* antiferrodistortive TiSrO3: DFT (PBE) (remark: without LO-TO splitting) highest Γ-point phonon frequency 791 cm^-1 [expt.: TiSrO3 (cubic perovskite, Pm-3m): highest zone-centre phonon 546 cm⁻¹ (earlier experimental reports)]
* Nb2CAs MAX phase [P63/mmc]: DFT (PBEsol) (remark: without LO-TO splitting) highest Γ-point phonon frequency 627 cm^-1